Calculated properties

Task: estimate the PBE result for the neutral Va(N) defect (next to 1 Ga and 3 In) in Ga1 In1 N2 [P3m1] (36-atom cell, chemical potentials of the pure elements) (remark: doubtful: it includes the strain energy of another functional's geometry).
Answer: formation energy 0.89 eV

Q: What does PBE give for SrCaZr2O6 [I-42m]?
A: The atomic volume is 13.8 Å³/atom.

Q: What does LDA give for Al4 Cu1 [I4/mmm] (remark: doubtful)?
A: The density of states N(E) averaged over approximately EF ± 0.4 eV is 0.319 states/eV per atom.

Q: What does r2SCAN+D3(BJ) give for Hf3 S1 Se5 [Cm]?
A: The lattice parameter a is 13.93 angstrom, the b lattice parameter is 3.733 angstrom, the cell length c is 8.933 angstrom, the calculated density is 7.161 g/cm³, the ⟨dNN⟩ is 2.620 angstrom and the conventional-cell β is 106.1 degrees.

Q: What does SevenNet-l3i5 (machine-learned potential) give for α-quartz silica [P3₁21]?
A: The formation enthalpy is -2.79 eV/atom.
As measured, SiO2 (P3121) has a formation enthalpy of -910.94 kJ/mol, or -3.1471 eV/atom (alpha, 298 K).

Q: What does PBE give for the Ta(Ti) defect in O6 Pb1 Sr1 Ti2 [P4mm] (x_Ta = 25%) (remark: doubtful: the moment doesn't fit the electron count, so bands are partly filled on this k-mesh)?
A: The net μ_spin per cell is 0.625 μB and the largest atomic spin magnetic moment is 0.153 μB.

Task: estimate the PBEsol result for an atomically thin sheet of H1 Si4 (Br substituted for the outermost H atoms).
Answer: EA 4.59 eV

Task: estimate the r2SCAN result for an atomically thin sheet of Hf1 S1 Se1 [Cm] (1-layer).
Answer: ionisation energy 6.02 eV

Q: What does PET-OMAD-S (machine-learned potential) give for the neutral Cd(As) defect in As1 Cd1 Pt5 [P4/mmm] (28-atom cell, chemical potentials of the pure elements)?
A: The formation energy is 2.08 eV.

Task: estimate the PBEsol result for the (11-20) surface of GaBSb2 [R3m] (4.0 Å film).
Answer: EA 4.16 eV

Q: What does r2SCAN give for magnesium titanate (MgTiO₃) [C2/m]?
A: The atomic volume is 10.4 Å³/atom.
Experimentally, MgTiO3 (R-3) has a volume of 10.25 Å³/atom (diffraction).

Task: estimate the PBE result for the (001) surface of WPdSi [Pnma] (14.9 Å film).
Answer: workfunction 4.63 eV

Task: estimate the r2SCAN result for Mg2SnS3 [Immm].
Answer: formation enthalpy -1.18 eV/atom

Q: What does PBEsol give for silver copper sulfide (AgCuS) [Cmcm]?
A: The atomic volume is 17.8 Å³/atom.
Measurements on it find a volume of 18.00 Å³/atom (diffraction).

Task: estimate the r2SCAN+rVV10 result for Se1 Te1 [P2] (remark: doubtful).
Answer: enthalpy of mixing ΔH_mix with respect to pure P3121 tellurium and P3121 selenium 12.28 meV/atom

Q: What does PBE+D3(BJ) give for the Cl(S) defect (site 2 of 3) in Hf2 S6 Zr1 [P3̄m1] (1-in-24 replacement) (remark: doubtful)?
A: The net μ_spin per cell is 0.224 μB and the largest atomic spin magnetic moment is 0.033 μB.

Q: What does PBEsol give for NiO [Fm-3m] (remark: not the ground state)?
A: The atomic volume is 8.7 Å³/atom.
In experiments on it, the volume is 9.12 Å³/atom (diffraction).

Task: estimate the PBEsol result for Au2 Mn1 [I4/mmm].
Answer: formation enthalpy -0.04 eV/atom

Q: What does PBEsol give for the (11-20) surface of GaBAsSb [R3m] (5.8 Å film)?
A: The workfunction is 4.97 eV.

Q: What does HSE06@PBE give for C substituting for N (site 6 of 8) in Zn4Si3GeN8 [P1] (1 in 16)?
A: The calculated widest DOS gap near the Fermi level EF is 2.397 eV, the calculated energy separation between the highest filled and lowest empty states is 1.595 eV, the net μ_spin per cell is 1 μB and the largest atomic spin magnetic moment is 0.183 μB.

Task: estimate the MACE-MPA-0 (machine-learned potential) result for yttrium niobate (YNbO₄) [P2/c].
Answer: isotropic shear modulus μ (Hill approximation) 59.61 GPa, Hill-averaged Young's modulus 157.0 GPa, isotropic Poisson ratio (VRH) 0.317, vL (polycrystal) 6.446 km/s, polycrystalline shear wave velocity 3.340 km/s and Debye temperature ΘD from the average sound velocity 476.7 K

Q: What does PBEsol give for Nb1 Ta1 [R3̄m]?
A: The lattice parameter a is 4.633 angstrom, the cell length c is 5.660 angstrom, the calculated density is 12.97 g/cm³, the ⟨dNN⟩ is 2.830 angstrom and the mean interatomic distance between tantalum and its 8 nearest neighbouring atoms is 2.835 angstrom.

Task: estimate the rev-vdW-DF2 result for Bi1 Ge1 Sb1 Se4 [R3m].
Answer: harmonic average of the effective mass of holes over crystal directions 0.290 m_0

Q: What does LDA give for Al2 As2 O7 Rb2 [Imm2]?
A: The conduction-band effective mass is 1.02 m_0.

Q: What does LDA give for C1 Hf1 N2 Ti2 [P3̄m1]?
A: The C33 is 509.4 GPa, the C44 is 221.0 GPa, the isotropic Poisson ratio (VRH) is 0.220, the vL (polycrystal) is 7.943 km/s, the polycrystalline shear wave velocity is 4.758 km/s and the Debye temperature ΘD from the average sound velocity is 726.0 K.

Task: estimate the HSE06@PBE result for the neutral Va(Se) defect (site 1 of 3) in Ga8 S1 Se3 Te4 [P3m1] (48 atoms/cell).
Answer: calculated widest DOS gap near the Fermi level EF 0.730 eV and calculated energy separation between the highest filled and lowest empty states 0.730 eV

Q: What does PW91 give for the gamma-TaNO(1 0 0) surface (6.2 Å slab) (remark: doubtful: it includes the strain energy of another functional's geometry)?
A: The surface energy σ is 0.68 J/m2.

Task: estimate the r2SCAN result for Cd3 Cl4 F2 [I4/mmm].
Answer: ε(0) 10.2

Task: estimate the PBE+D3 result for the neutral Va(In) defect (site 3 of 4) in Al1 As2 Ga1 In2 P2 [P1] (32 atoms/cell).
Answer: calculated widest DOS gap near the Fermi level EF 0.360 eV and calculated energy separation between the highest filled and lowest empty states 0.000 eV

Q: What does r2SCAN+rVV10 give for Pb3 S5 Se1 Sn3 [Cm] (remark: doubtful: it includes the strain energy of another functional's geometry)?
A: The formation enthalpy is -0.60 eV/atom.

Q: What does LDA give for an atomically thin sheet of As1 Cl1 Lu1 Tl1 [R3m] (2 layers thick) (remark: doubtful)?
A: The ionisation energy is 5.25 eV.

Q: What does revPBE+D3 give for Ga4N3As [Pmm2]?
A: The density of states N(E) averaged over approximately EF ± 0.4 eV is 0.073 states/eV per atom.